DFT results

tetragonal erbium digermanate / r²SCAN / mean atomic volume: 13 Å3/atom; vs expt.: volume = 12.88 Å³/atom (diffraction)
Cl8 Fr1 [C2/m] / r²SCAN+rVV10 / mean atomic volume: 29 Å3/atom